{"formula": "Pt₅Mo", "sg": "P4/mmm", "xc": "LDA", "remark": "doubtful: it includes the strain energy of another functional's geometry", "formation energy [eV atom⁻¹]": -0.18}
{"formula": "Al₃InN₃Sb", "sg": "Cm", "xc": "PBEsol", "formation energy [eV atom⁻¹]": -0.63}
{"formula": "Ge₇S₅Se₂", "sg": "C2/m", "xc": "HSE06", "remark": "doubtful: it includes the strain energy of another functional's geometry", "formation energy [eV atom⁻¹]": -0.12}
{"formula": "RuLuCa₂O₆", "sg": "C2/m", "xc": "r2SCAN", "formation energy [eV atom⁻¹]": -2.75}
{"formula": "HgZn3Se4", "sg": "I-42m", "xc": "PET-MAD-S 1.6 (machine-learned potential)", "formation energy [eV atom⁻¹]": -0.71}
{"formula": "SnCuPd₂", "sg": "P4/mmm", "xc": "MACE-MPA-0 (machine-learned potential)", "formation energy [eV atom⁻¹]": -0.35}
{"formula": "Sn₃Pb₃Se₄Te₂", "sg": "C2/m", "xc": "r2SCAN", "formation energy [eV atom⁻¹]": -0.47}
{"formula": "SnCa₂Sr₄GeTe₈", "sg": "C2/m", "xc": "PBEsol", "formation energy [eV atom⁻¹]": -1.28}
{"formula": "CaNi4O8", "sg": "R-3m", "xc": "r2SCAN", "formation energy [eV atom⁻¹]": -1.40}
{"formula": "YLa₅As₆", "sg": "C2/m", "xc": "r2SCAN", "formation energy [eV atom⁻¹]": -1.84}
{"formula": "ScHfPb", "sg": "P4/nmm", "xc": "LAK", "remark": "doubtful: it includes the strain energy of another functional's geometry", "formation energy [eV atom⁻¹]": -0.24}
{"formula": "W₂Ti₃", "sg": "R3̄m", "xc": "PBEsol", "formation energy [eV atom⁻¹]": -0.02}
{"formula": "CsCl-type LaSb", "sg": "Pm-3m", "xc": "rVV10", "remark": "doubtful: it includes the strain energy of another functional's geometry", "formation energy [eV atom⁻¹]": -0.99, "measured": "LaSb (Fm-3m): formation enthalpy = -261.1 kJ/mol (300 K, direct-reaction isoperibol calorimetry)"}
{"formula": "ZnPt₃Sr₂Ge₄", "sg": "P4̄m2", "xc": "PBEsol", "formation energy [eV atom⁻¹]": -0.73}
{"formula": "AgCs₃H₄", "sg": "Imm2", "xc": "HSE06", "formation energy [eV atom⁻¹]": -0.10}
{"formula": "In₄GaAsSb₄", "sg": "R3m", "xc": "PET-OMAD-S (machine-learned potential)", "formation energy [eV atom⁻¹]": -0.06}
{"formula": "ZnSiSbAs", "sg": "I2₁2₁2₁", "xc": "r2SCAN", "formation energy [eV atom⁻¹]": -0.11}
{"formula": "MnCo7", "sg": "Fm-3m", "xc": "LDA", "remark": "doubtful: it includes the strain energy of another functional's geometry", "formation energy [eV atom⁻¹]": 0.08}
{"formula": "TaSr₃N₃", "sg": "Cmcm", "xc": "r2SCAN", "formation energy [eV atom⁻¹]": -1.14}
{"formula": "Sc₄AsTeSeS", "sg": "Imma", "case": "50% unlike-species pairs, Imma ordering", "xc": "AM05", "remark": "doubtful: it includes the strain energy of another functional's geometry", "formation energy [eV atom⁻¹]": -1.60}
{"formula": "AlMgY₂", "sg": "P4/mmm", "xc": "LDA", "formation energy [eV atom⁻¹]": -0.30}
{"formula": "HfNiGeSi", "sg": "P4/nmm", "xc": "WC", "remark": "doubtful: it includes the strain energy of another functional's geometry", "formation energy [eV atom⁻¹]": -0.65}
{"formula": "NbHf₂B₆", "sg": "P6/mmm", "xc": "PET-MAD-S 1.6 (machine-learned potential)", "formation energy [eV atom⁻¹]": -1.01}
{"formula": "ZnYPS", "sg": "R3̄m", "xc": "r2SCAN+D3(BJ)", "formation energy [eV atom⁻¹]": -1.40}